Simulation summary

OFR2 gives a neutral missing Cu atom (site 2 of 2) in Ni-Cu compound Ni₃Cu₄ (I4/mmm, tetragonal) (supercell of 35 atoms) (remark: doubtful) a spin polarization near the Fermi level of -31.36 % and a net spin magnetisation per cell of 5.404 μ_B.

r2SCAN meta-GGA predicts that Hf3TiAu4 (Fmm2) has a spin polarization near the Fermi level of 15.40 %, a GH of 44.16 GPa, a Young's modulus (Voigt–Reuss–Hill average) of 120.8 GPa, a Poisson's ratio (Hill) of 0.367, a longitudinal sound speed in the polycrystalline material of 3.722 km s⁻¹ and a shear sound speed (polycrystalline) of 1.704 km s⁻¹.

HSE12s gives the (100) surface plane of Fe-Pt-Pd compound Fe₄Pt₃Pd₂ (C2/m, monoclinic) (slab thickness = 8.0 Å) (remark: doubtful) a spin polarization near the Fermi level of -23.08 %.

GGA-PBEsol predicts that a (010) film of MnPdTe4 (about 8 Å thick ({11-20} on the underlying hexagonal axes), with Cd for the outermost Mn) (remark: doubtful) has a spin polarization near the Fermi level of -11.95 %.

r2SCAN+rVV10 gives the (010) surface plane of Fe-Co-Ni compound Fe₂CoNi₃ (Cmmm, orthorhombic) (slab thickness = 10.4 Å) (remark: doubtful) a spin polarization near the Fermi level of -56.88 %.

HSE06 hybrid DFT predicts that substitutional Cu on the Ru site (site 4 of 10) in Mo-Ru-Co compound MoRu₅Co (P3m1, trigonal) (3.33% Cu substitution) (remark: doubtful: the cells may be in different spin or electronic states, so their differences needn't come from the stated change) has a spin polarization near the Fermi level of -2.71 % and a net spin magnetisation per cell of 12.48 μ_B.

BEEF-vdW predicts that substitutional Zn on the Pd site (next to 8 Ni and 4 Pd) in Pt-Pd-Ni compound PtPd₃Ni₄ (C2/m, monoclinic) (1 out of 12) (remark: doubtful: the average over energy may be far from the value at the Fermi level itself, and can even change the other way) has a spin polarization near the Fermi level of -54.11 %.

Measurements on VMoO5 (P4/n) find an ordered moment of 0.41 μB (for V, 2 K, neutron powder diffraction). r2SCAN meta-GGA predicts that the vanadium molybdenum oxide VMoO₅ (P4/n, tetragonal) has a spin polarization near the Fermi level of 44.14 % and a largest atomic spin magnetic moment of 0.896 μ_B.

r2SCAN meta-GGA predicts that the (010) surface of CoCu2Al (C2/m) (4.0 Å film) has a spin polarization near the Fermi level of -2.14 % and a largest atomic spin magnetic moment of 1.765 μ_B.

MN15-L gives the Sc-Ir-Co compound Sc₃Ir₂Co (P3̄m1, trigonal) (remark: doubtful: the average over energy may be far from the value at the Fermi level itself, and can even change the other way) a spin polarization near the Fermi level of 14.38 %.

GGA-PBEsol gives the (100) surface plane of Fe-Co-Al compound Fe₂Co₂Al₇ (C2/m, monoclinic) (slab thickness = 8.9 Å) (remark: doubtful) a spin polarization near the Fermi level of -2.39 %.

HISS predicts that the (110) surface plane of Fe-Ir-Al compound Fe₄IrAl₅ (P4/mmm, tetragonal) (slab thickness = 4.1 Å) (remark: doubtful) has a spin polarization near the Fermi level of 68.34 %.

DFT-LDA gives the (101) surface plane of barium iron silicide BaFe₂Si₂ (I4/mmm, tetragonal) (slab thickness = 3.8 Å) (remark: doubtful) a spin polarization near the Fermi level of -47.88 %.

r2SCAN+D3(BJ) predicts that a neutral missing Ir atom in Ti-V-Ir compound TiV₂Ir (F4̄3m, cubic) (supercell of 32 atoms) (remark: doubtful) has a spin polarization near the Fermi level of -45.28 % and a largest atomic spin magnetic moment of 2.044 μ_B.

HSE06 hybrid DFT predicts that the (112̄0) surface plane of Co-Cu compound CoCu₂ (P6̄m2, hexagonal) (slab thickness = 7.4 Å) (remark: doubtful) has a spin polarization near the Fermi level of -5.88 %.

HSE06 hybrid DFT predicts that substitutional Ir on the Pt site in platinum palladium fluoride PtPdF₅ (C2/c, monoclinic) (1 out of 4) has a spin polarization near the Fermi level of -37.24 % and a largest atomic spin magnetic moment of 1.200 μ_B.

HSE06+D3(BJ) predicts that Ru substituting for Nb in 2H-NbSe2 (P63/mmc) (1 in 8) has a spin polarization near the Fermi level of -70.01 %, a net spin magnetisation per cell of 4.955 μ_B and a largest atomic spin magnetic moment of 0.725 μ_B.

HSE06 hybrid DFT gives the (101) surface of Sc3RhCo2 (P4/mmm) (11.8 Å film) a spin polarization near the Fermi level of 27.52 % and a largest atomic spin magnetic moment of 1.626 μ_B.

r2SCAN meta-GGA predicts that substitutional W on the Mo site in yttrium molybdenum oxide Y₂Mo₂O₇ (Fd3̄m, cubic) (1 out of 8) (remark: doubtful) has a spin polarization near the Fermi level of 99.96 % and a net spin magnetisation per cell of 16 μ_B.

HSE03 predicts that L21 TaCo₂Al (remark: doubtful) has a spin polarization near the Fermi level of 70.88 %.

r2SCAN meta-GGA gives the (001) surface plane of titanium vanadium carbide Ti₂V₂C₃ (C2/m, monoclinic) (slab thickness = 14.8 Å) a spin polarization near the Fermi level of 10.56 % and a largest atomic spin magnetic moment of 0.987 μ_B.

mBEEF gives substitutional Pd on the Ru site in strontium ruthenium niobium oxide Sr₂RuNbO₆ (Fm3̄m, cubic) (1 out of 4) (remark: doubtful: a missing or small moment may come from starting with too little spin, or none) a spin polarization near the Fermi level of -62.23 %, a net spin magnetisation per cell of 2.864 μ_B and a largest atomic spin magnetic moment of 0.776 μ_B.

GGA-PBEsol gives the (110) surface plane of Ni-Au compound NiAu (P4/nmm, tetragonal) (slab thickness = 8.0 Å) (remark: doubtful) a spin polarization near the Fermi level of -69.58 %.

r2SCAN meta-GGA gives Y2FeAl5Ga (I4mm) (remark: doubtful) a spin polarization near the Fermi level of -32.20 %, a GH of 34.75 GPa, a Young's modulus (Voigt–Reuss–Hill average) of 91.90 GPa, a highest Γ-point phonon frequency of the simulation cell of 355.3 cm^-1, a largest atomic spin magnetic moment of 2.183 μ_B and a M_orb for the most magnetic atomic species of 0.051 μ_B.

DFT-LDA predicts that the (110) surface of FeZn2 (I4/mmm) (7.3 Å film) (remark: doubtful) has a spin polarization near the Fermi level of -35.75 %.

MS-PBEl gives the (110) surface plane of Mg-Ti-Au compound Mg₂TiAu₃ (P4/mmm, tetragonal) (slab thickness = 8.9 Å) (remark: doubtful) a spin polarization near the Fermi level of 12.10 %.

MS0 gives a (001) film of Sr3Rh4Zn2 (about 8 Å thick (on the ordered crystal's own axes), with Ir for the outermost Rh) a spin polarization near the Fermi level of -17.66 % and a largest atomic spin magnetic moment of 0.348 μ_B.

r2SCAN meta-GGA predicts that the (110) surface plane of Fe-Rh-Co-Ga compound FeRhCoGa (F4̄3m, cubic) (slab thickness = 4.1 Å) (remark: doubtful) has a spin polarization near the Fermi level of -26.70 %.

GGA-PBEsol gives a slab model of the (100) surface of Hf-Ti-Al compound HfTi₂Al₂ (thickness ≈ 7 Å, indices referred to the ordered cell, Mg substituted for the outermost Al) a spin polarization near the Fermi level of -6.08 % and a largest atomic spin magnetic moment of 0.208 μ_B.

HSE12 predicts that the Cr-Pt compound CrPt₇ (Fm3̄m, cubic) (remark: doubtful: the cells may be in different spin or electronic states, so their differences needn't come from the stated change) has a spin polarization near the Fermi level of -2.51 %.

GGA-PBEsol predicts that Au substituting for V in Mg2VO4 (Fd-3m) (1 in 4) (remark: doubtful) has a spin polarization near the Fermi level of 42.86 % and a net spin magnetisation per cell of 0.667 μ_B.

r2SCAN meta-GGA gives substitutional Ru on the vanadium site in L10 VRh (1 out of 16) a spin polarization near the Fermi level of 3.44 %, a net spin magnetisation per cell of 1.348 μ_B and a largest atomic spin magnetic moment of 1.009 μ_B.